First-principles data

Formula & Symmetry & Case & Functional & Result & lab value \\
\hline
diiron boride & I4/mcm & Ni on the Fe site (NiFe), 1 in 16 & DFT-PBEsol & cell length a 4.984 angstrom; lattice parameter c 4.161 angstrom; average distance from the dopant site to its 15 nearest neighbors 2.457 angstrom; volume change per atom 0.082 % & - \\
HgSeTeZn & Pmn2$_1$ & - & DFT (r2SCAN) & cell length a 4.295 angstrom; b lattice parameter 8.748 angstrom; lattice parameter c 6.075 angstrom; theoretical density 6.875 g/cm^3; avg. NN distance r$_{NN}$ 2.569 angstrom; minimum nearest-neighbour distance 2.473 angstrom & - \\
BaCsH$_6$Ir & F$\bar{4}$3m & - & DFT-PBEsol & cell length a 8.270 angstrom & - \\
Al$_5$As$_5$In$_2$P$_2$ & Cm & - & DFT (r2SCAN) & cell length a 17.64 angstrom; b lattice parameter 4.050 angstrom; lattice parameter c 9.951 angstrom & - \\
RuSn$_2$ & I4/mcm & Bi on the Ru site (BiRu), 25% Bi & DFT (r2SCAN) & cell length a 6.637 angstrom; lattice parameter c 5.993 angstrom; average distance from the dopant site to its 10 nearest neighbors 3.101 angstrom; volume change per atom 12.07 % & - \\
ordered Mg$_{0.5}$Cd$_{0.5}$S & P$\bar{4}$m2 & - & hybrid DFT (HSE06) & cell length a 4.090 angstrom; lattice parameter c 11.50 angstrom; theoretical density 3.466 g/cm^3; avg. NN distance r$_{NN}$ 2.489 angstrom; minimum nearest-neighbour distance 2.457 angstrom & - \\
Mo$_3$Nb & Immm & - & DFT (r2SCAN) & cell length a 4.497 angstrom; b lattice parameter 4.502 angstrom; lattice parameter c 6.371 angstrom; theoretical density 9.805 g/cm^3; avg. NN distance r$_{NN}$ 2.755 angstrom; average distance from Nb to its 8 nearest neighbors 2.756 angstrom & - \\
V3B4 & Immm & - & DFT (r2SCAN) & cell length a 2.968 angstrom; b lattice parameter 3.025 angstrom; lattice parameter c 13.15 angstrom; theoretical density 5.513 g/cm^3; avg. NN distance r$_{NN}$ 1.951 angstrom; minimum nearest-neighbour distance 1.725 angstrom & a = 2.982, b = 3.06, c = 13.225 Å (295 K, diffraction, on the paper's own axes), density 5.427 g/cm³ (X-ray density) \\